MoHf3N (Pm-3m) / PBEsol / ν_VRH 0.301 / longitudinal sound speed in the polycrystalline material 4.865 km s⁻¹ / speed of sound (shear waves, polycrystal) 2.597 km s⁻¹ / Debye temperature from elastic wave velocities 338.2 K
AlIn2Sb3 (Cm) / rev-vdW-DF2 / ΔE_f 0.0 eV per atom
TiSiC2 (P-4m2), [100] axis strained uniaxially by +1.6% / PBEsol / cell volume per atom 12 Å³/atom
BaPAs (P21/m) / PBEsol / B_0 43 GPa
Mo3IrPt2 (P4/mmm) / SCAN (remark: doubtful: it includes the strain energy of another functional's geometry) / ΔE_f -0.4 eV per atom
AlBAs2 (P-4m2), -0.75% biaxial strain in the (001) plane / HSE06 (remark: without LO-TO splitting) / highest phonon wavenumber at q = 0 (without LO–TO splitting) 650 1/cm
Rb2ZrF6 (rubidium hexafluorozirconate) (Fm-3m) / PBEsol / calculated bandgap energy 7.2 eV
PtSiP2 (P-4m2) / LDA / N(E) within ~0.2 eV of E_F 0.270 states/eV per atom / average band velocity magnitude at E_F 6.198 10⁵ m/s / Voigt–Reuss–Hill shear modulus 40.75 GPa / Young's modulus (Voigt–Reuss–Hill average) 110.7 GPa / elastic stiffness c11 170.8 GPa / elastic stiffness c12 81.38 GPa
CuSn2 (C2/c) / HSE12 / cell volume per atom 22 Å³/atom
Ga2TeSSe (Cc) / LC-ωPBE / Voigt–Reuss–Hill shear modulus 20.26 GPa / Young's modulus (Voigt–Reuss–Hill average) 49.73 GPa / maximum zone-centre vibrational frequency of the computational cell 389.0 1/cm / ν_VRH 0.227 / longitudinal sound speed in the polycrystalline material 3.582 km s⁻¹ / speed of sound (shear waves, polycrystal) 2.128 km s⁻¹
Al4Ga3InLa2 (Amm2) / SevenNet-l3i5 (machine-learned potential) (remark: without LO-TO splitting) / highest phonon wavenumber at q = 0 (without LO–TO splitting) 271 1/cm
ZnHg3CdS5 (R3m), pressurized to 2 GPa / AM05 / cell volume per atom 24 Å³/atom
Ca2AuN (R3m) / r2SCAN+rVV10 / effective mass of electrons 0.18 m0
AlN (aluminum nitride) (F-43m), -1.5% isotropic strain within the (001) plane / r²SCAN / calculated density 3.318 g/cm3 / mean NN distance 1.882 Å / shortest Al nearest-neighbour distance 1.882 Å / maximum first-shell Al–neighbour separation r_max 1.882 Å / strain component in the direction normal to (001) 1.525 %; vs measured: unstrained AlN (wurtzite, P63mc): density = 3.26 g/cm³ (300 K)
BeO (beryllium oxide) (P4_2/mnm), [001] axis strained uniaxially by +1% / HSE06 / calculated direct band gap 9.084 eV; vs measured: unstrained BeO (wurtzite, P63mc): band gap = 10.6 eV
1T-hafnium disulfide, +1% isotropic strain within the (0001) plane / rev-vdW-DF2 / E_strain 2.121 meV atom⁻¹ / average in-plane stress (σ_xx + σ_yy)/2 (tensile > 0) 1.593 GPa
coloradoite (mercury telluride), +1.5% isotropic strain within the (110) plane / PBEsol+SOC / cell volume per atom 35 Å³/atom; vs measured: unstrained HgTe (F-43m): volume = 34.01 Å³/atom (diffraction)
TaNb2C3 (Immm) / r²SCAN / electron-phonon coupling strength λ 0.926 / mean free path l_e of conduction electrons at room temperature 3.497 nm
Ta4CoGe (I422) / vdW-DF3-opt2 / N(E) within ~0.4 eV of E_F 0.837 states/eV per atom
AlAg2Ba (R-3m) / HSE06 / N(E) within ~0.2 eV of E_F 0.492 states/eV per atom / average band velocity magnitude at E_F 6.466 10⁵ m/s / Voigt–Reuss–Hill shear modulus 18.34 GPa / Young's modulus (Voigt–Reuss–Hill average) 47.82 GPa / elastic stiffness c11 87.36 GPa / elastic stiffness c12 33.96 GPa
Ta3HfW2 (P4/mmm) / HSE06 / B_0 201 GPa
Al2Ga3N4Sb (Cm) / HSE06 (remark: doubtful: it includes the strain energy of another functional's geometry) / ΔE_f -0.5 eV per atom
Cu3Au-type Pt3Mn / r2SCAN+rVV10 / magnetization M 1.2 μB/atom; vs measured: saturation moment per atom = 1.01 μB (Cu3Au type, 0 K, ordered state)
AgPt2Ta (P4/mmm) / PET-OMat-S (machine-learned potential) / cell volume per atom 17 Å³/atom